Simulation summary

Within MS0, orthorhombic Fr$_{4}$AgBr$_{3}$ (Cmmm, #65) is found to have an electron effective mass of 0.54 m_0.
monoclinic CsK$_{2}$Rb$_{2}$F$_{5}$ (C2/m, #12) was studied in PBEsol, where its total (electronic + ionic) dielectric constant equals 7.8.
Within HSE06, cubic NbPt$_{3}$ (Pm$\bar{3}$m, #221) (lattice fixed to that of NbCo$_{3}$) is found to have a N(E) within ~0.2 eV of E$_{F}$ of 0.728 states/eV per atom and a ⟨v$_{F}$⟩ of 4.559 10⁵ m/s.
Within LDA, cubic Li$_{3}$PO$_{4}$ (P$\bar{4}$3m, #215) is found to have a calculated minimum direct band gap of 5.756 eV. In the lab, Li3PO4 (Pnma) shows an optical gap of 8.37 eV (single crystal, 78 K, optical absorption edge at K = 100 cm-1).